rutile PdF2: theory against experiment

Density. Calculations give 5.62 g/cm³ with HSE06, 5.63 g/cm³ with PBE0 and 5.649 g/cm³ with PBE. In the lab it is 5.8 g/cm³ (tetragonal) and 5.76 g/cm³ (tetragonal, 298 K).

Volume. Calculations give 14.21 Å³/atom with HSE06, 14.37 Å³/atom with PET-OMat-S (machine-learned potential), 14.15 Å³/atom with PBE and 14.2 Å³/atom with PBE0. Experiment gives 13.64 Å³/atom (diffraction).